First-principles data

In2NSb (Cm) (-2.4% [100] uniaxial strain) was studied in PBE, where its cell volume per atom equals 24.7 Å3/atom.
Within PET-OMAD-S (machine-learned potential), cubic TiS2 (Fd-3m) (at 8 GPa) is found to have a cell volume per atom of 16.3 Å3/atom. Experiment gives TiS2 (C2/m) at ambient pressure a volume of 39.12 Å³/atom (diffraction).